Relaxed structures from a DFT study of W on Sb's site in Sb2S3 (Pnma)

They can include metastable forms and reference structures, such as a clean host or a free molecule. Learned potentials proposed many of the starting structures, and made any amorphous part.

A periodic cell (S72Sb47W, charge +3), relaxed in r2SCAN+rVV10:
120
Lattice="0 11.4668 -11.2231 0 -11.4668 -11.2231 -11.522 0 -11.2231" pbc="T T T"
Sb -11.51 3.143 -29.445
Sb -9.6 -1.193 -28.082
Sb -11.52 -4.57 -27.316
S -11.516 1.485 -26.956
S -7.712 1.472 -26.985
S -7.659 -2.315 -26.312
Sb -9.614 2.583 -25.662
S -9.589 -5.22 -25.575
S -9.619 6.268 -25.511
S -9.587 0.524 -24.195
S -5.762 0.535 -24.209
Sb -9.597 -3.198 -24.046
Sb -5.76 -3.24 -24.037
S -11.52 3.435 -23.392
S -7.67 3.446 -23.372
S -7.696 -4.32 -22.757
S -7.702 7.166 -22.731
Sb -7.597 1.124 -22.479
Sb -3.751 1.259 -22.46
Sb -5.708 4.54 -21.767
Sb -9.611 -6.779 -21.591
Sb -9.583 4.586 -21.618
S -9.595 -1.454 -21.422
S -5.75 -1.425 -21.418
S -1.926 -1.407 -21.386
S -9.598 10.06 -21.389
S -9.897 -9.266 -21.078
S -1.626 2.201 -21.067
S -5.663 2.27 -20.725
S -9.614 2.318 -20.59
Sb -11.521 -2.551 -20.17
Sb -3.831 -2.532 -20.157
Sb -7.691 8.935 -20.162
Sb -7.668 -2.528 -20.143
S -7.801 -6.351 -19.938
S -11.521 -6.297 -19.88
S -3.891 -6.288 -19.904
S -3.722 5.114 -19.925
S -7.65 5.18 -19.893
S -7.679 -0.516 -18.62
S -3.844 -0.531 -18.593
S -0.002 -0.519 -18.577
S -7.686 10.935 -18.596
Sb -7.562 3.101 -18.532
Sb -7.78 -8.38 -18.261
Sb -3.732 3.069 -18.245
S -9.601 -3.452 -17.854
S -5.783 -3.454 -17.833
S -1.932 -3.46 -17.835
S -9.592 8.005 -17.835
S -5.743 8.011 -17.832
S -2.018 -7.327 -17.16
S -5.882 -7.219 -17.2
S -9.526 4.142 -17.166
S -5.635 4.235 -17.204
S -9.639 -7.146 -17.064
S -1.863 4.314 -17.069
Sb -9.605 -1.196 -16.89
Sb -5.763 -1.191 -16.86
Sb -1.925 -1.194 -16.854
Sb -5.76 10.276 -16.864
Sb -3.848 -4.564 -16.098
Sb -7.692 -4.548 -16.065
Sb -7.678 6.905 -16.099
Sb -3.835 6.917 -16.061
S -3.881 -10.088 -15.754
S -3.804 1.474 -15.764
S -7.662 1.386 -15.746
S -7.689 -2.292 -15.074
S -3.867 -2.316 -15.089
S -0.004 -2.325 -15.087
S -3.837 9.178 -15.081
Sb -1.936 -8.755 -14.962
Sb -9.608 2.727 -14.974
Sb -5.772 -8.899 -14.501
Sb -5.766 2.571 -14.495
S -1.935 -5.221 -14.352
Sb -1.91 2.583 -14.446
S -5.779 -5.253 -14.329
S -5.742 6.215 -14.326
S -1.906 6.269 -14.284
S -5.759 0.522 -13.002
S -1.926 0.521 -12.981
S -1.663 -10.739 -12.839
Sb -9.613 -3.182 -12.765
Sb -5.777 -3.244 -12.816
Sb -1.937 -3.204 -12.819
S -9.895 0.709 -12.834
Sb -1.922 8.289 -12.763
S -0.005 -7.774 -12.665
S -7.676 3.501 -12.277
S -3.854 -7.956 -12.243
S -3.857 3.432 -12.168
W -0.004 -9.677 -11.672
S -0.001 -4.272 -11.552
S -3.833 -4.321 -11.527
S -3.828 7.171 -11.505
S -0.005 7.197 -11.482
Sb -3.924 1.109 -11.274
Sb 0.001 1.141 -11.265
Sb -7.77 1.258 -11.255
Sb -5.837 4.522 -10.581
Sb -1.949 -6.786 -10.386
Sb -1.961 4.59 -10.386
S -1.929 -1.457 -10.201
S -5.777 -1.429 -10.199
S -5.878 2.256 -9.534
S -1.921 2.314 -9.372
Sb -3.85 -2.531 -8.922
Sb 0.001 8.955 -8.935
S -0.015 5.212 -8.62
S -3.851 -0.517 -7.4
S -0.003 -0.532 -7.417
Sb -0.009 3.015 -7.445
Sb -3.962 3.11 -7.303
S -1.927 -3.452 -6.636
Sb -1.923 -1.197 -5.667
Sb -0.006 -4.538 -4.791
S -0.01 1.373 -4.656
S -0.005 -2.26 -3.865

A periodic cell (S72Sb47W, charge +3), relaxed in r2SCAN+rVV10:
120
Lattice="0 11.4668 -11.2231 0 -11.4668 -11.2231 -11.522 0 -11.2231" pbc="T T T"
S -11.332 -0.399 -29.738
Sb -11.495 3.145 -29.483
Sb -9.501 -1.205 -28.003
Sb -11.405 -4.545 -27.396
S -11.49 1.476 -26.961
S -7.703 1.468 -26.977
S -11.488 -2.303 -26.356
S -7.615 -2.363 -26.254
Sb -9.605 2.582 -25.66
S -9.597 -5.232 -25.572
S -9.419 6.263 -25.489
S -9.579 0.538 -24.178
S -5.773 0.508 -24.19
Sb -5.713 -3.259 -23.959
Sb -9.585 -3.23 -24.019
S -7.652 3.435 -23.366
S -11.515 3.472 -23.389
W -11.481 -10.163 -22.744
S -7.743 -4.361 -22.716
S -7.541 7.119 -22.666
S -11.334 7.227 -22.695
Sb -7.608 1.134 -22.455
Sb -11.478 1.193 -22.44
Sb -3.717 1.203 -22.417
S -0.965 -0.713 -21.797
Sb -9.684 -7.043 -21.665
Sb -5.781 4.528 -21.689
Sb -9.655 4.603 -21.592
S -5.845 -1.507 -21.366
S -9.679 -1.449 -21.417
S -9.184 10.011 -21.338
S -9.887 -9.504 -21.048
S -1.763 2.244 -20.925
S -9.62 2.323 -20.597
S -5.712 2.277 -20.631
Sb -7.772 -2.585 -20.162
Sb -11.264 9.248 -20.234
Sb -7.437 8.813 -20.06
S -7.853 -6.467 -20.016
S -3.993 -6.322 -19.966
S -11.483 -6.345 -19.929
Sb -3.992 -2.491 -19.924
S -3.735 5.173 -19.912
S -7.677 5.187 -19.846
S -7.739 -0.521 -18.653
S -3.704 -0.386 -18.689
Sb -7.584 3.096 -18.507
S -7.502 10.844 -18.504
Sb -3.742 3.15 -18.365
Sb -7.746 -8.43 -18.228
S -5.609 -3.328 -18.14
S -1.86 -3.417 -17.877
S -9.614 -3.456 -17.836
S -9.529 8.02 -17.842
S -5.602 7.944 -17.668
S -5.88 -7.19 -17.196
S -2.034 -7.236 -17.208
S -5.66 4.214 -17.17
S -9.593 -7.165 -17.079
S -9.579 4.155 -17.103
S -1.838 4.308 -17.09
Sb -9.549 -1.184 -16.903
Sb -1.844 -1.161 -16.857
Sb -5.729 -1.126 -16.917
Sb -5.691 10.234 -16.749
Sb -11.474 -4.539 -16.057
Sb -3.663 -4.54 -16.134
Sb -7.58 6.843 -16.019
Sb -7.631 -4.617 -15.944
Sb -3.773 6.831 -15.944
S -3.878 -10.02 -15.755
S -3.797 1.442 -15.78
S -7.683 1.374 -15.724
S -7.51 -2.247 -15.25
S -3.827 -2.247 -15.211
S -11.432 -2.326 -14.98
Sb -9.661 2.709 -14.914
S -3.748 9.064 -14.882
Sb -1.961 -8.841 -14.644
Sb -5.753 2.561 -14.551
Sb -1.908 2.559 -14.49
Sb -5.773 -8.919 -14.434
S -1.904 -5.197 -14.392
S -5.682 -5.219 -14.325
S -5.749 6.157 -14.235
S -1.771 6.197 -14.214
S -1.864 -10.785 -12.995
S -5.674 0.512 -13.012
S -1.87 0.523 -12.99
S -9.927 0.501 -12.87
Sb -1.828 8.28 -12.871
Sb -5.686 -3.244 -12.753
Sb -1.895 -3.206 -12.806
Sb -9.467 -3.189 -12.682
S -0.083 -8.077 -12.394
S -7.703 3.436 -12.342
S -3.883 -8.006 -12.192
S -3.818 3.448 -12.19
S -0.017 -4.321 -11.563
S -3.778 -4.329 -11.522
S -3.757 7.213 -11.502
Sb -3.802 1.129 -11.293
Sb -7.607 1.217 -11.313
Sb -5.887 4.518 -10.564
Sb -1.956 -6.86 -10.432
Sb -2.028 4.596 -10.449
S -1.898 -1.433 -10.196
S -5.632 -1.453 -10.141
S -5.887 2.19 -9.615
S -1.928 2.34 -9.406
Sb -0.003 -2.571 -8.916
Sb -3.736 -2.54 -8.902
S -0.004 5.253 -8.634
S -0.039 -0.561 -7.365
Sb -0.086 3.114 -7.36
S -3.762 -0.582 -7.296
Sb -3.926 3.138 -7.201
S -1.873 -3.516 -6.469
Sb -1.855 -1.211 -5.57
S -0.07 1.403 -4.613

A periodic cell (S36Sb23W, charge +3), relaxed in r2SCAN+rVV10 with forces of up to 0.11 eV/Å left:
60
Lattice="0 0 -11.2231 0 -11.4668 0 -11.522 0 0" pbc="T T T"
Sb -3.91 -10.283 -11.202
Sb -9.954 -7.001 -10.455
Sb -6.091 -6.94 -10.539
Sb -2.221 -6.844 -10.467
S -1.097 -0.668 -10.47
S -9.316 -1.464 -10.103
S -5.717 -1.523 -10.05
S -10.065 -9.456 -9.732
S -1.975 -9.17 -9.604
S -6.012 -9.255 -9.517
Sb -11.329 -2.249 -8.905
S -8.04 -6.419 -8.758
Sb -7.571 -2.695 -8.838
S -4.06 -6.315 -8.729
S -0.15 -6.273 -8.668
Sb -3.875 -2.488 -8.608
S -7.561 -0.591 -7.327
S -3.629 -0.406 -7.34
Sb -7.829 -8.412 -7.179
Sb -3.996 -8.32 -7.193
Sb -0.229 -8.32 -7.197
S -11.403 -0.401 -7.242
S -5.42 -3.363 -6.772
S -9.596 -3.422 -6.67
S -1.793 -3.449 -6.488
S -5.967 -7.251 -6.008
S -2.089 -7.185 -5.95
S -9.75 -7.269 -5.829
Sb -9.443 -1.182 -5.608
Sb -5.637 -1.126 -5.631
Sb -1.764 -1.175 -5.477
Sb -11.375 -4.505 -4.907
Sb -3.611 -4.567 -4.769
S -0.229 -9.996 -4.561
Sb -7.556 -4.653 -4.647
S -7.891 -10.047 -4.476
S -4.014 -9.985 -4.518
S -7.471 -2.298 -3.971
S -11.387 -2.296 -3.8
S -3.732 -2.318 -3.755
Sb -9.83 -8.752 -3.578
Sb -2.139 -8.815 -3.314
Sb -5.945 -8.913 -3.217
S -1.774 -5.224 -3.064
S -5.67 -5.25 -3.01
S -9.432 -5.195 -3.047
S -5.899 -10.949 -1.717
S -2.005 -10.772 -1.719
S -10.069 -10.929 -1.554
Sb -1.795 -3.171 -1.639
Sb -5.642 -3.212 -1.483
Sb -9.457 -3.185 -1.43
S -0.27 -8.062 -1.054
S -7.876 -8.01 -1.032
S -4.035 -8.003 -0.966
S -11.368 -4.264 -0.265
S -3.69 -4.207 -0.277
W -0.114 -10.195 -0.164
S -7.567 -4.354 -0.19
Sb -7.762 -10.248 -0.016

A periodic cell (S72Sb47W, charge +3), relaxed in r2SCAN+rVV10:
120
Lattice="0 11.4668 -11.2231 0 -11.4668 -11.2231 -11.522 0 -11.2231" pbc="T T T"
S -11.356 -0.393 -29.725
Sb -9.483 -1.197 -28.007
Sb -11.391 -4.547 -27.395
S -11.518 1.496 -26.961
S -7.726 1.485 -26.987
S -7.613 -2.354 -26.273
S -11.482 -2.305 -26.347
Sb -9.634 2.603 -25.668
S -9.581 -5.228 -25.579
S -9.45 6.282 -25.495
S -5.8 0.522 -24.202
S -9.605 0.554 -24.189
Sb -9.579 -3.227 -24.026
Sb -5.711 -3.23 -23.96
S -7.683 3.45 -23.375
W -11.513 -10.173 -22.726
S -7.715 -4.347 -22.73
S -7.57 7.132 -22.672
S -11.369 7.238 -22.702
Sb -7.652 1.145 -22.472
Sb -3.753 1.206 -22.43
S -1.008 -0.703 -21.768
Sb -5.829 4.546 -21.684
Sb -9.742 -7.045 -21.649
Sb -9.697 4.604 -21.619
S -5.832 -1.501 -21.374
S -9.668 -1.437 -21.436
S -9.22 10.007 -21.335
S -9.921 -9.504 -21.029
S -1.803 2.253 -20.925
S -9.648 2.325 -20.624
S -5.752 2.298 -20.621
Sb -7.765 -2.566 -20.166
Sb -11.292 9.251 -20.211
Sb -7.459 8.819 -20.06
S -7.888 -6.454 -20.024
S -4.022 -6.311 -19.977
S -11.517 -6.338 -19.926
Sb -3.987 -2.481 -19.915
S -7.718 5.194 -19.858
S -3.769 5.182 -19.921
S -7.724 -0.507 -18.659
S -3.711 -0.383 -18.67
Sb -7.611 3.095 -18.537
S -7.52 10.857 -18.517
Sb -3.772 3.16 -18.382
Sb -0.001 3.155 -18.255
Sb -7.767 -8.419 -18.229
S -5.61 -3.317 -18.138
S -9.61 -3.439 -17.854
S -1.868 -3.411 -17.856
S -9.546 8.031 -17.852
S -5.608 7.959 -17.698
S -5.898 -7.174 -17.203
S -2.051 -7.233 -17.215
S -5.7 4.208 -17.183
S -9.615 -7.152 -17.083
S -9.621 4.165 -17.114
S -1.869 4.317 -17.095
Sb -9.546 -1.172 -16.908
Sb -5.713 -1.111 -16.921
Sb -1.828 -1.161 -16.823
Sb -5.675 10.247 -16.771
Sb -11.468 -4.515 -16.084
Sb -3.664 -4.539 -16.123
Sb -7.558 6.847 -16.03
Sb -3.757 6.857 -15.971
Sb -7.644 -4.607 -15.938
S -3.899 -10.013 -15.762
S -3.833 1.452 -15.778
S -7.723 1.38 -15.723
S -3.837 -2.251 -15.19
S -7.526 -2.239 -15.246
S -11.433 -2.299 -15.017
Sb -9.689 2.746 -14.951
S -3.746 9.096 -14.93
Sb -1.977 -8.844 -14.642
Sb -5.789 2.575 -14.563
Sb -1.948 2.578 -14.489
Sb -5.795 -8.909 -14.449
S -1.907 -5.204 -14.39
S -5.704 -5.221 -14.317
S -5.733 6.185 -14.253
S -1.778 6.226 -14.243
S -1.897 -10.789 -12.991
S -5.719 0.522 -13.017
S -1.901 0.53 -13.004
Sb -1.834 8.299 -12.878
Sb -5.702 -3.237 -12.765
Sb -1.891 -3.207 -12.81
S -9.964 0.49 -12.844
Sb -9.489 -3.172 -12.678
S -0.119 -8.083 -12.376
S -7.744 3.44 -12.341
S -3.911 -7.994 -12.189
S -3.855 3.452 -12.204
S -0.022 3.475 -12.185
S -0.006 -4.322 -11.57
S -3.789 -4.318 -11.529
S -3.749 7.231 -11.516
Sb -3.844 1.133 -11.309
Sb -7.649 1.223 -11.308
Sb 0.001 1.199 -11.227
Sb -5.954 4.519 -10.584
Sb -1.999 -6.858 -10.459
Sb -2.078 4.605 -10.451
S -1.903 -1.433 -10.214
S -5.656 -1.447 -10.149
S -5.916 2.196 -9.622
S -1.957 2.346 -9.415
Sb 0 -2.554 -8.932
Sb -3.748 -2.535 -8.921
S -0.04 5.254 -8.651
S -0.031 -0.54 -7.392
Sb -0.118 3.118 -7.373
S -3.767 -0.566 -7.323
Sb -3.951 3.151 -7.213
S -1.868 -3.493 -6.507
Sb -1.846 -1.191 -5.599
S -0.088 1.402 -4.611

A periodic cell (S36Sb23W, charge +1, atomic moments summing to 1.6 μB), relaxed in r2SCAN+rVV10 with forces of up to 0.14 eV/Å left:
60
Lattice="0 0 -11.2231 0 -11.4668 0 -11.522 0 0" pbc="T T T"
Sb -5.779 -6.936 -10.515
Sb -9.634 -6.818 -10.534
Sb -1.912 -6.822 -10.511
S -9.683 -1.403 -10.183
S -5.821 -1.433 -10.183
S -1.96 -1.423 -10.173
S -9.836 -9.252 -9.751
S -1.72 -9.252 -9.737
S -5.795 -9.231 -9.547
Sb -7.746 -2.52 -8.923
Sb -3.881 -2.533 -8.914
Sb -0.048 -2.54 -8.92
S -7.753 -6.356 -8.75
S -3.824 -6.374 -8.744
S -0.017 -6.261 -8.74
S -7.727 -0.53 -7.376
S -3.879 -0.533 -7.377
S -0.038 -0.538 -7.369
Sb -3.847 -8.358 -7.155
Sb -7.721 -8.343 -7.175
Sb -0.014 -8.293 -7.188
S -9.626 -3.454 -6.602
S -5.796 -3.45 -6.624
S -1.954 -3.455 -6.614
S -5.78 -7.243 -5.986
S -9.619 -7.192 -5.937
S -1.927 -7.199 -5.947
Sb -9.644 -1.186 -5.632
Sb -5.798 -1.194 -5.632
Sb -1.954 -1.19 -5.635
Sb -7.701 -4.551 -4.852
Sb -3.851 -4.553 -4.849
Sb -0.013 -4.546 -4.844
S -0.04 -10.015 -4.591
S -7.749 -10.047 -4.497
S -3.839 -10.043 -4.503
S -7.701 -2.297 -3.861
S -3.884 -2.295 -3.87
S -0.035 -2.286 -3.863
Sb -9.662 -8.884 -3.326
Sb -1.932 -8.882 -3.32
Sb -5.798 -8.929 -3.243
S -9.621 -5.187 -3.099
S -5.777 -5.228 -3.101
S -1.942 -5.187 -3.098
S -5.778 -10.954 -1.745
S -9.857 -10.832 -1.636
S -1.729 -10.828 -1.616
Sb -9.608 -3.167 -1.574
Sb -5.775 -3.219 -1.579
Sb -1.943 -3.171 -1.566
S -0.02 -7.879 -1.084
S -7.702 -8.014 -1.037
S -3.878 -8.016 -1.033
S -7.705 -4.305 -0.306
S -3.835 -4.307 -0.299
S -0.008 -4.26 -0.304
W -0.017 -9.96 -0.119
Sb -7.735 -10.276 -0.029
Sb -3.839 -10.271 -0.019

A periodic cell (S36Sb23W, charge +1, atomic moments summing to 1.6 μB), relaxed in r2SCAN+rVV10 with forces of up to 0.10 eV/Å left:
60
Lattice="0 0 -11.2231 0 -11.4668 0 -11.522 0 0" pbc="T T T"
Sb -3.599 -10.321 -11.188
Sb -5.505 -6.975 -10.485
Sb -1.647 -6.958 -10.545
Sb -9.389 -6.878 -10.514
S -10.426 -0.847 -10.549
S -2.238 -1.468 -10.126
S -5.899 -1.53 -10.043
S -1.505 -9.366 -9.73
S -9.578 -9.217 -9.68
S -5.595 -9.22 -9.454
Sb -0.188 -2.289 -8.973
Sb -4.014 -2.675 -8.853
S -7.566 -6.292 -8.756
S -3.552 -6.417 -8.742
S -11.37 -6.26 -8.746
Sb -7.73 -2.513 -8.623
S -4.007 -0.594 -7.339
S -7.947 -0.419 -7.341
S -0.205 -0.445 -7.28
Sb -3.676 -8.379 -7.161
Sb -11.353 -8.262 -7.192
Sb -7.538 -8.297 -7.208
S -6.136 -3.359 -6.798
S -2.048 -3.472 -6.577
S -9.781 -3.455 -6.507
S -5.584 -7.245 -5.992
S -9.445 -7.155 -5.943
S -1.766 -7.241 -5.863
Sb -2.171 -1.195 -5.6
Sb -5.987 -1.128 -5.608
Sb -9.862 -1.171 -5.512
Sb -0.204 -4.527 -4.889
Sb -7.949 -4.562 -4.783
Sb -3.989 -4.624 -4.678
S -11.346 -10.002 -4.554
S -7.554 -10.001 -4.551
S -3.647 -10.086 -4.483
S -4.119 -2.29 -3.927
S -7.822 -2.284 -3.816
S -0.181 -2.299 -3.796
Sb -1.723 -8.945 -3.294
Sb -9.448 -8.844 -3.287
Sb -5.611 -8.98 -3.231
S -9.76 -5.186 -3.062
S -2.12 -5.173 -3.052
S -5.905 -5.24 -3.003
S -5.616 -11.003 -1.763
S -9.51 -10.835 -1.749
S -1.545 -10.899 -1.586
Sb -9.756 -3.11 -1.63
Sb -5.922 -3.214 -1.493
Sb -2.096 -3.121 -1.473
S -11.314 -8.006 -1.075
S -3.688 -8.065 -1.001
S -7.472 -8.032 -1.005
S -7.88 -4.213 -0.262
S -0.158 -4.205 -0.317
S -3.953 -4.317 -0.23
Sb -7.537 -10.321 -0.051
W -11.274 -10.184 -0.099

A periodic cell (S36Sb23W, charge +1, atomic moments summing to 1.6 μB), relaxed in r2SCAN+rVV10 with forces of up to 0.16 eV/Å left:
60
Lattice="0 0 -11.2231 0 -11.4668 0 -11.522 0 0" pbc="T T T"
Sb -7.487 -10.258 -11.219
Sb -3.608 -10.279 -11.21
Sb -5.598 -6.922 -10.487
Sb -9.466 -6.809 -10.499
Sb -1.74 -6.847 -10.503
S -5.905 -1.398 -10.162
S -9.85 -1.293 -10.195
S -2.08 -1.439 -10.14
S -1.561 -9.279 -9.711
S -9.67 -9.228 -9.704
S -5.675 -9.218 -9.516
Sb -3.986 -2.538 -8.872
Sb -0.138 -2.503 -8.903
Sb -7.865 -2.415 -8.924
S -3.686 -6.387 -8.724
S -11.417 -6.257 -8.719
S -7.619 -6.314 -8.722
S -3.968 -0.517 -7.358
S -7.82 -0.461 -7.35
S -0.128 -0.511 -7.339
Sb -11.432 -8.28 -7.155
Sb -7.607 -8.308 -7.161
Sb -3.731 -8.361 -7.115
S -9.706 -3.419 -6.583
S -5.907 -3.416 -6.622
S -2.04 -3.432 -6.607
S -5.656 -7.234 -5.954
S -9.518 -7.173 -5.916
S -1.826 -7.189 -5.913
Sb -9.754 -1.155 -5.597
Sb -5.905 -1.163 -5.613
Sb -2.066 -1.168 -5.618
Sb -7.802 -4.523 -4.845
Sb -3.954 -4.53 -4.841
Sb -0.109 -4.525 -4.836
S -11.445 -9.995 -4.554
S -7.623 -10.018 -4.472
S -3.718 -10.036 -4.466
S -3.97 -2.273 -3.861
S -7.781 -2.272 -3.836
S -0.118 -2.265 -3.845
Sb -9.538 -8.866 -3.286
Sb -1.806 -8.889 -3.257
Sb -5.674 -8.914 -3.217
S -9.701 -5.163 -3.088
S -5.858 -5.205 -3.089
S -2.023 -5.174 -3.09
S -5.631 -10.943 -1.722
S -9.702 -10.83 -1.635
S -1.575 -10.844 -1.564
Sb -5.842 -3.199 -1.566
Sb -9.688 -3.138 -1.579
Sb -2.014 -3.169 -1.545
S -11.401 -7.903 -1.052
S -7.563 -8.001 -1.022
S -3.733 -8.017 -0.995
S -7.785 -4.252 -0.283
S -3.914 -4.294 -0.279
S -0.078 -4.245 -0.289
W -11.301 -9.987 -0.073

A periodic cell (S36Sb23W, atomic moments summing to 2.4 μB), relaxed in r2SCAN+rVV10 with forces of up to 0.17 eV/Å left:
60
Lattice="0 0 -11.2231 0 -11.4668 0 -11.522 0 0" pbc="T T T"
Sb -9.621 -6.824 -10.553
Sb -5.763 -6.939 -10.496
Sb -1.907 -6.827 -10.533
S -9.665 -1.398 -10.175
S -5.798 -1.442 -10.167
S -1.94 -1.42 -10.168
S -9.784 -9.219 -9.719
S -1.734 -9.221 -9.71
S -5.775 -9.173 -9.462
Sb -7.73 -2.53 -8.924
Sb -3.864 -2.544 -8.913
Sb -0.029 -2.539 -8.914
S 0.001 -6.228 -8.755
S -7.754 -6.307 -8.748
S -3.782 -6.317 -8.735
S -7.71 -0.528 -7.384
S -3.858 -0.534 -7.383
S -0.02 -0.53 -7.373
Sb -11.517 -8.25 -7.222
Sb -7.698 -8.293 -7.203
Sb -3.827 -8.313 -7.192
S -9.611 -3.447 -6.602
S -5.777 -3.445 -6.628
S -1.931 -3.448 -6.606
S -5.755 -7.231 -5.98
S -9.602 -7.173 -5.93
S -1.909 -7.183 -5.936
Sb -9.624 -1.174 -5.634
Sb -5.783 -1.181 -5.641
Sb -1.94 -1.176 -5.632
Sb -7.685 -4.555 -4.847
Sb -3.834 -4.554 -4.849
Sb -11.519 -4.546 -4.845
S -0.02 -10.028 -4.566
S -7.737 -10.061 -4.513
S -3.816 -10.063 -4.518
S -7.682 -2.289 -3.874
S -3.865 -2.285 -3.883
S -0.012 -2.28 -3.865
Sb -5.777 -8.979 -3.251
Sb -9.638 -8.925 -3.295
Sb -1.919 -8.915 -3.309
S -9.6 -5.174 -3.094
S -5.761 -5.209 -3.098
S -1.926 -5.173 -3.096
S -5.759 -10.97 -1.756
S -9.781 -10.846 -1.617
S -1.753 -10.841 -1.612
Sb -5.754 -3.188 -1.579
Sb -9.588 -3.141 -1.584
Sb -1.923 -3.145 -1.574
S -0.01 -7.879 -1.07
S -7.657 -8.02 -1.01
S -3.873 -8.021 -1.004
S -7.681 -4.277 -0.316
S -3.817 -4.286 -0.312
S -11.511 -4.236 -0.319
W -0.001 -9.972 -0.088
Sb -7.737 -10.29 -0.007
Sb -3.779 -10.291 -0.004

A periodic cell (S72Sb47W, atomic moments summing to 2.4 μB), relaxed in r2SCAN+rVV10:
120
Lattice="0 11.4668 -11.2231 0 -11.4668 -11.2231 -11.522 0 -11.2231" pbc="T T T"
Sb -11.514 3.213 -29.658
Sb -9.603 -1.169 -28.071
S -11.518 1.444 -27.004
S -7.681 1.447 -27.012
S -7.672 -2.299 -26.322
Sb -9.599 2.53 -25.734
S -9.597 -5.204 -25.55
S -9.605 6.27 -25.555
S -9.59 0.517 -24.212
S -5.731 0.514 -24.211
Sb -9.593 -3.174 -24.038
Sb -5.753 -3.193 -24.033
S -11.519 -7.91 -23.504
S -11.518 3.433 -23.446
S -7.656 3.431 -23.444
S -7.676 -4.282 -22.769
S -7.7 7.189 -22.757
W -11.515 -10.011 -22.52
Sb -11.518 1.169 -22.463
Sb -7.645 1.164 -22.463
Sb -3.746 1.171 -22.462
Sb -9.621 -6.843 -21.774
Sb -5.731 4.548 -21.689
Sb -9.591 4.557 -21.685
S -9.59 -1.438 -21.401
S -5.749 -1.438 -21.397
S -1.883 -1.406 -21.399
S -9.64 10.066 -21.401
S -9.783 -9.226 -20.93
S -1.727 2.242 -20.931
S -9.588 2.291 -20.698
S -5.741 2.289 -20.698
Sb -11.518 -2.533 -20.144
Sb -7.67 -2.54 -20.139
Sb -3.818 -2.517 -20.138
Sb -11.519 8.934 -20.131
Sb -7.7 8.951 -20.142
S -7.739 -6.311 -19.964
S -11.52 -6.248 -19.983
S -3.776 5.152 -19.963
S -3.839 -6.255 -19.937
S -11.519 5.212 -19.94
S -7.677 5.213 -19.936
S -11.52 -0.51 -18.623
S -7.676 -0.518 -18.617
S -3.831 -0.509 -18.607
S -0.002 -0.524 -18.59
S -7.695 10.959 -18.611
Sb -7.673 3.182 -18.453
Sb -7.694 -8.297 -18.4
Sb -11.515 3.192 -18.414
Sb -3.816 3.162 -18.394
S -9.602 -3.436 -17.851
S -5.752 -3.439 -17.852
S -5.771 8.033 -17.859
S -1.922 -3.439 -17.83
S -9.602 8.029 -17.83
S -9.613 -7.169 -17.157
S -5.792 -7.208 -17.178
S -1.927 -7.182 -17.16
S -9.587 4.282 -17.159
S -5.721 4.256 -17.18
S -1.9 4.296 -17.158
Sb -9.6 -1.167 -16.871
Sb -5.762 -1.175 -16.865
Sb -5.762 10.296 -16.87
Sb -1.921 -1.17 -16.847
Sb -7.685 -4.562 -16.085
Sb -3.838 -4.566 -16.078
Sb 0 -4.565 -16.077
Sb -7.686 6.904 -16.083
Sb -3.839 6.911 -16.086
S -11.517 1.443 -15.778
S -3.832 1.446 -15.788
S -3.806 -10.054 -15.738
S -7.707 1.415 -15.739
S -7.682 -2.292 -15.11
S -3.852 -2.301 -15.095
S -0.001 -2.299 -15.087
S -3.842 9.181 -15.115
Sb -5.748 -8.948 -14.501
Sb -1.906 -8.916 -14.521
Sb -9.612 2.547 -14.518
Sb -5.771 2.522 -14.503
Sb -1.918 2.53 -14.512
S -5.771 -5.217 -14.33
S -1.922 -5.205 -14.325
S -5.752 6.253 -14.332
S -1.922 6.271 -14.334
S -5.777 0.515 -12.993
S -1.922 0.517 -12.989
S -1.735 -10.847 -12.846
Sb -9.613 -3.177 -12.806
Sb -5.78 -3.195 -12.809
Sb -1.938 -3.175 -12.813
S -9.774 0.617 -12.845
Sb -1.92 8.29 -12.805
S -3.84 -8.027 -12.231
S -7.677 3.442 -12.233
S -3.858 3.434 -12.222
S -3.851 -4.284 -11.544
S -0.002 -4.246 -11.542
S -3.831 7.189 -11.535
S -0.005 7.185 -11.546
Sb -7.76 1.172 -11.242
Sb -3.869 1.167 -11.241
Sb -1.896 -6.84 -10.548
Sb -5.78 4.549 -10.467
Sb -1.92 4.558 -10.463
S -5.769 -1.443 -10.176
S -1.926 -1.438 -10.177
S -5.773 2.29 -9.475
S -1.924 2.292 -9.476
Sb -3.844 -2.541 -8.914
S -3.846 -0.516 -7.396
Sb -3.834 3.184 -7.226
S -1.919 -3.434 -6.632
Sb -1.919 -1.165 -5.65
Sb -0.001 -4.553 -4.863
S -0.002 -2.284 -3.882
